[DFT (PBEsol)] Rb2CdSnIBr5 in Pmmm: density = 4.229 g/cm³, mean distance to the nearest neighbour = 3.021 Å, lattice constant a = 5.642 Å, lattice constant b = 5.787 Å, lattice constant c = 11.16 Å, mean distance from the Cd site to its 6 nearest neighbours = 2.809 Å
[SevenNet-0 (machine-learned potential)] Ru-Ni-Al compound RuNi6Al in P4/mmm: lowest optical phonon at the zone centre (negative if imaginary) = 127.8 cm⁻¹
[DFT-LDA] indium(II) telluride (InTe), two-dimensional (2D) nanosheet, biaxial strain ε_∥ = +1%: hole mass (harmonic mean over directions) = 3.192 m_e, energy relative to the unstrained cell = 1.513 meV/atom, mean in-plane stress, positive in tension = 0.606 N/m
[DFT (PBEsol)] W-Re compound WRe7 in Pmmm, [100] axis strained by +3%, remaining dimensions unchanged: density of states within about 0.2 eV of the Fermi level = 0.827 states/eV per atom, energy relative to the unstrained cell = 24.13 meV/atom, uniaxial stress, positive in tension = 16.84 GPa
[hybrid DFT (HSE06)] magnesium zinc oxide Mg2ZnO3 in I4/mmm, (001) in-plane biaxial strain of +0.75%: calculated smallest direct gap = 5.067 eV
[DFT (PBE)] indium iron oxide InFeO3 in R32, -1.5% axial strain in the [0001] direction: volume = 11.7 Å³ per atom; vs measured: unstrained InFeO3 (P63/mmc): volume 11.67 Å³/atom (296 K, diffraction)
[DFT (PBE)] TaSiC2 in P3m1: density of states within about 0.2 eV of the Fermi level = 0.489 states/eV per atom, mean Fermi velocity = 3.261 10⁵ m/s
[DFT (PBE)] titanium platinum silicide Ti4PtSi3 in Pm: density of states within about 0.2 eV of the Fermi level = 0.801 states/eV per atom